formula & symmetry & expt. & theory & heat of formation [eV per atom] \\
\hline
rock-salt NaCl & Fm-3m & formation enthalpy -411 kJ/mol, or -2.13 eV/atom (298 K, bomb calorimetry) & PET-MAD (a learned potential that was trained on r2SCAN), at its own relaxed structure and not DFT's & -2.10 \\
BaMn$_2$Sb$_2$ & I4/mmm & - & rVV10 & -0.34 \\
Sb$_5$O$_7$I & P2$_1$/c & - & r2SCAN+rVV10, corrected for spin-orbit coupling & -1.33 \\
A15 V$_3$Si & Pm-3n & formation enthalpy -0.401 eV/atom (A15, 298 K) & vdW-DF-cx & -0.49 \\
KSb & P21/c & formation enthalpy -82.42 kJ/mol (298.15 K, National Bureau of Standards selected value) & r2SCAN & -0.58 \\
chalcopyrite CdGeAs2 & I-42d & formation enthalpy -64.8 kJ/mol & HSE06 & -0.14 \\
LaPO4 & P21/c & formation enthalpy -3.445 eV/atom (powder, 298 K, oxide melt solution calorimetry) & PBEsol & -3.11 \\
rock-salt MnO & Fm-3m & formation enthalpy -385 kJ/mol (cubic, 298 K) & PBE & -1.25 \\